DFT results

Cu5 Sb1 (No. 12), substitutional As impurity at the Sb site, 1 in 6 by DFT-PBEsol → density of states N(E) averaged over approximately E_F ± 0.4 eV 0.286 states/eV per atom
Np1 Ru2 Si2 (No. 139) by PBEsol+SOC → net magnetization 0.57 μB/atom
Ge2Si (C2), neutral Ge vacancy (site 2 of 4), 24-atom cell, Si-rich by hybrid DFT (HSE06) (remark: doubtful: it includes the strain energy of another functional's geometry) → defect formation energy 2.88 eV
Ge1 S2 (No. 7), substitutional Si impurity at the Ge site (site 5 of 6), 1 in 12 by MACE-MPA-0 (machine-learned potential) → substitution energy E_sub -1.00 eV
WMoSSe2Te (P3m1), neutral Se-on-Te antisite (site 1 of 2), 48-atom cell, from the pure elements by optB88-vdW (remark: doubtful: it includes the strain energy of another functional's geometry) → defect formation energy -1.07 eV
As1 Ba2 La2 Sb1 (No. 63) by HSEsol → density of states N(E) averaged over approximately E_F ± 0.4 eV 0.782 states/eV per atom, ΔE_mix vs. I4/mmm BaLaSb and I4/mmm BaLaAs 15.75 meV atom⁻¹
Au1 Cs1 P1 Rb1 (No. 11), substitutional Se impurity at the P site, 1 in 8 by DFT (r2SCAN) → lattice constant a 6.393 Å, unit-cell edge length b 6.441 Å, cell length c 6.795 Å, average nearest-neighbor distance at the 2-coordinate dopant site 2.692 Å, atomic volume change ΔΩ/Ω_0 -0.444 %
Ag2 I6 Te1 (No. 162), isolated sheet, 4 layers by HISS+SOC → calculated lowest direct bandgap 1.919 eV
Ag1 Ca4 Mg1 (No. 123), substitutional Li impurity at the Ag site, 1 in 4 by DFT (r2SCAN) → substitution energy E_sub 0.60 eV
Be2 C1 (No. 225) by WC → calculated VBM–CBM gap 1.11 eV
S1 Sb1 U1 (100) (No. 129), 4.0 Å film by DFT (LDA) → net magnetization 0.95 μB/atom
Cd1 Hg1 Mg1 S4 Zn1 (No. 82) by DFT (r2SCAN) → Voigt–Reuss–Hill shear modulus 21.10 GPa, Young's modulus (Voigt–Reuss–Hill average) 57.04 GPa, max. Γ phonon freq. (computed cell) 351.9 cm⁻¹, Poisson's ratio ν_H in the Hill approximation 0.352, v_L (polycrystal) 4.409 km/s, isotropic aggregate V_S 2.109 km/s
Ca3Zn4 (Immm) by DFT-PBEsol → compression modulus 37 GPa
Cd1 Hg4 Mg2 Te7 (No. 8), neutral Hg vacancy (site 1 of 4), 42-atom cell by hybrid DFT (HSE06) → calculated gap between the highest occupied and lowest unoccupied levels 0.000 eV
Mo2Rh3Co3 (P-6m2), Au substituting for Co, 1 in 9 by DFT (r2SCAN) → density of states N(E) averaged over approximately E_F ± 0.4 eV 0.694 states/eV per atom, spin polarization around the Fermi energy 3.24 %, total spin moment m_s of the cell 10.79 μB, maximum local spin moment 1.691 μB
RhPd4Ni4, (100) film, about 8 Å thick (on the ordered crystal's own axes) by DFT-PBEsol → net magnetization 0.62 μB/atom
P1 Ta1 (No. 109), substitutional Cl impurity at the P site, 1 in 18 by hybrid DFT (HSE06) (remark: doubtful: it includes the strain energy of another functional's geometry) → substitution energy E_sub 2.81 eV
nickeline (NiAs) (No. 194) by DFT (r2SCAN) → lattice constant a 3.602 Å, cell length c 5.008 Å [expt.: a = 3.618, c = 5.034 Å (niccolite, 298 K, X-ray diffraction)]
Cs2 F12 Ge2 Li1 Na1 (No. 5) by DFT-PBEsol (remark: doubtful) → hole conductivity effective mass (directional harmonic mean) 7.410 m_e
GdScGe (I4/mmm) by MS0 → net magnetization 2.66 μB/atom [expt.: net moment = 2.37 μB/atom (from the magnetisation at 70 kOe)]
Al3 Hf1 Pd4 (No. 166) by PET-OMAD-S (machine-learned potential) (remark: without LO-TO splitting) → top zone-centre optical mode 318 cm⁻¹
Al1 In1 Mg6 (No. 123) by DFT-PBEsol → elastic modulus C33 73.23 GPa, elastic modulus C44 13.44 GPa, Poisson's ratio ν_H in the Hill approximation 0.326
C2 Fe1 Y2 (No. 12) by PBEsol+DMFT → maximum long-time d-shell magnetic moment in the paramagnetic phase 0.571 μB, instantaneous d-shell moment (maximum over sites) 1.804 μB, quasiparticle mass enhancement 1/Z 1.640
Ga3 Ru1 Sr2 (10-10) (No. 194), 14.9 Å film by r2SCAN+rVV10 → calculated VBM–CBM gap 0.00 eV
Co3 Fe3 Ni1 (No. 107) by PET-OMat-S (machine-learned potential) (remark: without LO-TO splitting) → top zone-centre optical mode 290 cm⁻¹
Ba2 Pt3 Zn6 (No. 157), neutral H interstitial, 33-atom cell by DFT-PBEsol → density of states N(E) averaged over approximately E_F ± 0.4 eV 0.367 states/eV per atom
Au3Sb2 (P21/c) by v2-sregTM → density of states N(E) averaged over approximately E_F ± 0.4 eV 0.358 states/eV per atom
Bi1 F1 O2 Pb1 (100) (No. 11), 12.3 Å film by rVV10 → calculated lowest direct bandgap 2.636 eV
Sb1 Si1 Te3 (No. 148), isolated sheet, 1 layer by rVV10 → E_vac − E_CBM 4.15 eV
Mn1 P1 Zr1 (010) (No. 62), 3.6 Å film by HSE12 (remark: doubtful: it includes the strain energy of another functional's geometry) → γ_surf 1.98 J m-2
Ca1 F5 Mn1 (No. 15), substitutional Zn impurity at the Mn site, 1 in 4 by vdW-DF2 (remark: not the ground state) → total spin moment m_s of the cell 11 μB, maximum local spin moment 3.315 μB
Ba1 Co1 Ge2 Rh1 (No. 119) by DFT-PBEsol → mean atomic volume 19.9 Å^3/atom